First-principles data

At the DFT (PBEsol) level, orthorhombic Eu1 Ga2 Zn1 (space group Cmcm) shows a magnetic moment per atom of 1.75 μB/atom.
At the r2SCAN meta-GGA level, tetragonal ordered SrRhGe0.5Si0.5 (space group P4mm) (-1% biaxial strain in the (001) plane) shows a cell length a of 4.068 Å, a length of lattice vector c of 9.052 Å, a density of 5.342 g cm⁻³, a mean nearest-neighbour distance of 2.665 Å, a shortest bond length from Rh to its first coordination sphere of 2.356 Å and a maximum distance from Rh to its first-shell neighbors of 2.455 Å.
At the evGW0@r2SCAN level, monoclinic C4HN5 (space group P21/c) (+1% uniaxial strain along [100]) shows a theoretical band gap of 7.23 eV.
According to PET-MAD-S 1.6 (machine-learned potential), AgSn2Sb (space group R-3m) (P2/m order with 50% unlike pairs) has a mean atomic volume of 26.1 Å3/atom.
At the DFT-LDA level, cubic Ba1 Ga1 O3 (space group Pm-3m) shows a lowest q = 0 optical phonon frequency ν_opt (minus sign if imaginary) of 160.8 cm^-1.
According to MACE-MPA-0 (machine-learned potential), orthorhombic Au1 Fe1 Pd3 (space group Cmcm) has a Hill shear modulus of 56.57 GPa, a Young's modulus (Voigt–Reuss–Hill average) of 151.8 GPa, a ν (Hill average) of 0.342, a longitudinal sound velocity vl (polycrystalline) of 4.368 km s⁻¹, an aggregate shear-wave velocity VS of 2.140 km s⁻¹ and a Debye temperature ΘD from the average sound velocity of 287.7 K.
At the DFT (PBEsol) level, tetragonal calcium nickel nitride (space group P4/mmm) (+1.6% uniaxial strain along [001], other dimensions held) shows a theoretical band gap of 0.00 eV.
According to r2SCAN meta-GGA, tetragonal Ca2 Mg1 Ni4 Sn3 (space group P-4m2) has a density of 5.922 g cm⁻³, a mean nearest-neighbour distance of 2.669 Å, a cell length a of 4.373 Å, a length of lattice vector c of 10.20 Å and an avg. 1NN shell distance (Sn site) of 2.533 Å.
According to LDA+U, monoclinic Mg1 O2 V1 (space group C2/m) has a magnetic moment per atom of 0.00 μB/atom.
At the HSE06 hybrid DFT level, monoclinic Bi1 Nb1 O6 Sr2 (space group C2/m) shows a formation enthalpy of -2.54 eV/atom.
At the PET-MAD-S 1.6 (machine-learned potential) level, PdAuCu3 (space group C2/c) shows a Hill shear modulus of 48.09 GPa, a Young's modulus (Voigt–Reuss–Hill average) of 129.6 GPa, a ν (Hill average) of 0.347, a longitudinal sound velocity vl (polycrystalline) of 4.103 km s⁻¹, an aggregate shear-wave velocity VS of 1.986 km s⁻¹ and a Debye temperature ΘD from the average sound velocity of 279.4 K.
At the r2SCAN+D3(BJ) level, orthorhombic zirconium pentatelluride (space group Cmcm) (-2% biaxial strain in the (001) plane) shows an energy difference ΔE with respect to the unstrained lattice of 5.093 meV per atom and a mean in-plane stress σ∥ (positive = tensile) of -1.158 GPa.
According to HSE06 hybrid DFT, Li2GeO3 (space group Cc) has a theoretical band gap of 5.37 eV. Measurements on Li2GeO3 (phase not stated) find an optical gap of 6.0 eV (approximate value, photoluminescence).
At the DFT-LDA level, ZrV2Te4 (space group C2/m) shows a mean density of states in a window of roughly ±0.2 eV centred on EF of 0.881 states/eV per atom and a largest atomic spin magnetic moment of 1.347 μ_B.
At the DFT-LDA level, trigonal Mo3 Nb1 Se2 Te6 (space group P3m1) shows a mean density of states in a window of roughly ±0.4 eV centred on EF of 0.356 states/eV per atom.
According to HSE06 hybrid DFT, rhombohedral Br3 Li3 Mo1 O3 (space group R3) has a theoretical band gap of 3.24 eV.
According to SevenNet-0+D3(BJ) (machine-learned potential), trigonal S8 Ti1 V1 Zr2 (space group P-3m1) has a Hill shear modulus of 22.81 GPa, a Young's modulus (Voigt–Reuss–Hill average) of 57.60 GPa, an elastic modulus C11 of 116.1 GPa, an elastic modulus C12 of 29.93 GPa, an elastic modulus C13 of 13.86 GPa and an elastic modulus C33 of 50.86 GPa.
At the r2SCAN meta-GGA level, monoclinic Hg5 S4 Se1 Te1 Zn1 (space group Pm) (on the lattice of Cd5ZnS4TeSe) shows a mean nearest-neighbour distance of 2.519 Å and a ⟨dNN⟩ (Hg site, 4-fold coordination) of 2.609 Å.
According to DFT (PBEsol), trigonal Cr1 Mo2 N4 Ta1 (space group P-3m1) has a K0 of 369 GPa.
According to DFT (PBEsol), L12 Fe3Pt has a magnetic moment per atom of 2.07 μB/atom. Measurements on it find a saturation moment per atom of 2.15 μB.
According to HSE12s+SOC, RuSb4 (space group C2221) has a mean atomic volume of 24.9 Å3/atom.
According to DFT (PBEsol), VRh (space group P4/mmm) (+1.12% shear strain between [110] and [001]) has a mean density of states in a window of roughly ±0.2 eV centred on EF of 1.077 states/eV per atom, an average Fermi velocity of 4.427 10⁵ m/s, an energy difference ΔE with respect to the unstrained lattice of 0.736 meV per atom and a shear stress of 1.558 GPa.
At the HSE06 hybrid DFT level, tetragonal Cl1 Lu1 O4 Sb2 (space group P4/mmm) shows a theoretical band gap of 1.78 eV.
According to WC, tetragonal Cr1 In1 Pt2 (space group P4/mmm) (-1.2% biaxial strain in the (001) plane) has a magnetic moment per atom of 0.00 μB/atom.
According to r2SCAN meta-GGA, FePt2 (space group I41/amd) (remark: not the ground state) has a mean density of states in a window of roughly ±0.4 eV centred on EF of 0.715 states/eV per atom and a largest atomic spin magnetic moment of 3.407 μ_B.
According to r2SCAN meta-GGA, orthorhombic C1 Si1 Sn1 Ta1 (space group Pmm2) (on the lattice of PbSiCSn) has a spectral reflectance at 589 nm of 38.95 %, an optical constant n at 589 nm of 2.686, an extinction coefficient κ (λ = 589 nm) of 2.003, an optical constant n at 193 nm of 1.515 and an extinction coefficient κ (λ = 193 nm) of 2.116.
At the r2SCAN meta-GGA level, cubic Al1 Be1 Ir1 Zr1 (space group F-43m) shows a median energy of optical excitations of 2.928 eV.
At the r2SCAN meta-GGA level, CsNa2AsSe4 (space group I-42m) shows a mean atomic volume of 32.3 Å3/atom.
At the DD-PBE0 level, trigonal As2 F6 H8 Ti1 (space group P-3m1) shows a theoretical band gap of 9.29 eV.
According to r2SCAN meta-GGA, tetragonal Ba6 Cu1 Mg1 (space group I4/mmm) has a formation enthalpy of 0.05 eV/atom.
According to PET-OMAD-S (machine-learned potential), triclinic In3 Lu3 S4 Se2 (space group P1) has a Hill shear modulus of 17.47 GPa, a Young's modulus (Voigt–Reuss–Hill average) of 45.17 GPa, a ν (Hill average) of 0.292, a longitudinal sound velocity vl (polycrystalline) of 3.011 km s⁻¹, an aggregate shear-wave velocity VS of 1.631 km s⁻¹ and a Debye temperature ΘD from the average sound velocity of 187.0 K.
According to PET-MAD-S 1.6 (machine-learned potential), Pt2Cu3 (space group I4/mmm) has a formation enthalpy of -0.14 eV/atom.